Within HSE06, CuMgNi2O4 (space group #140) is found to have a magnetic moment per atom of 0.00 μ_B/atom. The (10-11) surface of ErNi4B (space group P6/mmm) (no spin) was studied in r2SCAN, where its E_surf equals 2.24 J m-2. Within r2SCAN, YMgScZrO6 (space group R3) is found to have a crystal density of 4.68 g/cm^3, an E_compound − E_competing phases of 65 meV per atom and a cohesive energy E_c of 6.86 eV/atom. Within r2SCAN, ZrO2 (space group #15) (spin-unpolarized) is found to have a cell volume per atom of 15.3 Å^3/atom. Experiment gives ZrO2 (P21/c) a volume of 11.73 Å³/atom (298 K, diffraction). LiGdHfO4 (space group #57) was studied in r2SCAN, where its cell volume per atom equals 13.1 Å^3/atom. CuSnSbS4 (space group #62) was studied in r2SCAN+rVV10, where its ΔE_f equals -0.38 eV/atom. Within r2SCAN+rVV10, Y2TiO7 (space group #12) is found to have a maximum local magnetic moment of 0.56 μ_B, a net magnetization of 0.00 T and an energy by which FM order is favored over the best competing order of -1 meV per magnetic atom. Within r2SCAN, KAlBi (space group #15) is found to have a ΔE_f of -0.24 eV/atom. Zr2Mn5Sn3 (space group #8) was studied in r2SCAN, where its crystal density equals 6.98 g/cm^3, its E_compound − E_competing phases equals 157 meV per atom, its cohesive energy E_c equals 3.85 eV/atom and its DOS at E_F equals 0.51 per eV per atom. Within r2SCAN, ZnScGaZrN4 (space group #160) is found to have a theoretical VBM–CBM gap of 1.67 eV. Within r2SCAN+rVV10, Cs2TlMnCl6 (space group #225) is found to have a B_0 of 28 GPa. AgSbTeSe (space group #160) was studied in HSE06, where its theoretical minimum direct energy gap equals 1.17 eV. Within r2SCAN, SrO2 (space group I4/mmm) is found to have a ΔE_f of -2.09 eV/atom. In the lab, it shows a formation enthalpy of -641.42 kJ/mol (298 K). Within r2SCAN+U+rVV10, GeW2O7 (space group C2) is found to have a ΔE_f of -2.02 eV/atom. Ti3Se (space group Pm-3n) was studied in r2SCAN (remark: the magnetic order is undecided), where its magnetic moment per atom equals 0.00 μ_B/atom. Within r2SCANh, FeO2 (space group #136) is found to have a ΔE_f of -1.40 eV/atom. Within r2SCAN, Cr2GeC MAX phase is found to have a magnetic moment per atom of 0.00 μ_B/atom. Li2CuO2 (space group Immm) (double counting: following, bands: pbesol, kelvin: 600) was studied in PBEsol+DMFT at 600 K, where its minimum of the magnetic-ion character at the VBM and at the CBM (DMFT, 0 if gapless or if the gap is set by a wide band) equals 34 %. Within r2SCAN, CaIn2O4 (space group #63) (spin-unpolarized) is found to have a crystal density of 6.26 g/cm^3 and a cohesive energy E_c of 4.86 eV/atom. LaNdAcMnPO3Te (space group #129) was studied in HSE06 (remark: 4f levels left out), where its theoretical VBM–CBM gap equals 1.70 eV. BaZn4O5 (space group #31) was studied in r2SCAN, where its ΔE_f equals -1.79 eV/atom. Fe2Rh (space group #51) was studied in r2SCAN, where its B_0 equals 209 GPa. Sr2YPSe6 (space group #4) was studied in r2SCAN, where its ΔE_f equals -1.50 eV/atom. ZnVS3 (space group C2221) was studied in r2SCAN+rVV10, where its theoretical minimum direct energy gap equals 0.87 eV.